DFT results

## Zr4CN3 (Pm-3m, No. 221), under biaxial strain of -1.2% in the (001) plane
r2SCAN+D3(BJ)-ATM+SOC results
computed energy gap: 0.00 eV

## BaCu2As2 (I4/mmm, No. 139)
optB88-vdW results
computed energy gap: 0.00 eV

## ZrNbGe4 (F222, No. 22), at the lattice parameters of TiNbGe4
PBEsol results
computed energy gap: 0.00 eV

## PtNiSi2 (Pmn21, No. 31), uniaxial strain ε = +1% along [010]
PBEsol results
computed energy gap: 0.00 eV

## Cu2Co2AsSb (P4mm), -0.75% uniaxial strain along [110]
PBE results
computed energy gap: 0.00 eV

## ordered GaSe0.75S0.25 (P3m1, No. 156)
HSE06 results
computed energy gap: 1.79 eV

## SnS, isolated sheet
PBEsol results
computed energy gap: 1.24 eV

## AgIn (P4/mmm), +1% biaxial strain in the (100) plane
PBE results
computed energy gap: 0.00 eV

## Mg3CTe (Pm-3m, No. 221), +1.6% (001) biaxial strain, out-of-plane dimension fixed
PBE0@PBE results
computed energy gap: 2.03 eV

## Ti7NbN8 (C2/m, No. 12), uniaxial strain ε = -1% along [100]
PBEsol results
computed energy gap: 0.00 eV

## Ni3Pd (Pm-3m), on the lattice of PdPt3
WC results
computed energy gap: 0.00 eV

## Hf2N2O (P-3m1, No. 164)
r2SCAN results
computed energy gap: 2.16 eV

## RuCo2NiSi8 (Cmmm, No. 65), at 5 GPa
PBE results
computed energy gap: 0.00 eV

## Bi2FeAlO6 (R3, No. 146), under biaxial strain of +3% in the (0001) plane
LDA results
remark: not the ground state
computed energy gap: 0.59 eV

## 4H-SiC (P63mc, No. 186), +2.4% [1-100] uniaxial strain, lateral dimensions fixed
PBE0@PBE results
computed energy gap: 3.71 eV
experiment: unstrained SiC (4H polytype, P63mc): band gap = 3.26 eV

## HgZnS2 (R3m)
B3LYP results
computed energy gap: 1.86 eV